Simulation summary

CuY₂KO₄ (space group P3̄m1, No. 164) was studied in r2SCAN+U, where its average volume per atom equals 15.7 Å³/atom.

Cs₂Ni₂Se₃O₁₂ (space group P2₁3, No. 198) was studied in r2SCAN+U, where its average volume per atom equals 14.9 Å³/atom.

Sc₆O₅ (space group C2/m, No. 12) was studied in DFT (r2SCAN), where its average volume per atom equals 12.1 Å³/atom.

Within DFT (r2SCAN), β-barium orthotitanate is found to have an average volume per atom of 17.8 Å³/atom. As measured, it has a volume of 17.65 Å³/atom (diffraction).